First-principles data

Formula	Symmetry	Case	Theory	Remark	Result	measured
Pt3Al	No. 221	lattice fixed to that of Pt3In	CHGNet 0.3.0 (machine-learned potential)	-	lowest Γ-point phonon frequency excluding acoustic modes (imaginary reported as negative) 31.79 cm-1	-
Y3Sc2In3N8	No. 8	(010)-plane biaxial strain: +2%	PBEsol	-	strain energy per atom 11.43 meV per atom; average in-plane normal stress (+ tensile, − compressive) 7.110 GPa	-
MnCoNi6	R-3m	at 8 GPa	PBEsol	-	density of states N(E) averaged over approximately E_F ± 0.2 eV 1.348 states/eV per atom; degree of spin polarisation around E_F -26.53 %; highest spin moment of any atom 2.983 Bohr magnetons	-
GaN	P63/mmc	started as P63/mmc	LDA	-	V/N 11 Å^3/atom	GaN (P63mc): volume = 11.52 Å³/atom (diffraction)
Ti4C3	No. 166	-	r2SCAN	-	density of states N(E) averaged over approximately E_F ± 0.2 eV 0.719 states/eV per atom	-
Ti5Cr2N7	No. 12	ordered C2/m structure with 38% unlike-atom pairs	revPBE	doubtful: it includes the strain energy of another functional's geometry	E_form -1.2 eV per atom	-
Pt2Pd2GeSi	No. 8	uniaxial strain ε = +2.4% along [010]	r2SCAN+SOC	-	density of states N(E) averaged over approximately E_F ± 0.4 eV 0.340 states/eV per atom	-
InGa3P2As2	Pmm2	+0.5% biaxial strain in the (001) plane	GLLB-SC	-	hole effective mass m_h* harmonically averaged over directions 0.165 m_e	-
HfPtS2Se2	No. 10	-	PBE+D3(BJ)	-	bulk modulus B 38 GPa	-
carbon dioxide	No. 180	-	AM05	-	CBM effective mass 1.19 m_e	-
Ga2SeS	No. 164	-	PBE+D3(BJ)	-	V/N 23 Å^3/atom	-
YScV2Si4S4	No. 107	(001)-plane biaxial strain: +2.4%	LDA	-	density of states N(E) averaged over approximately E_F ± 0.4 eV 0.490 states/eV per atom	-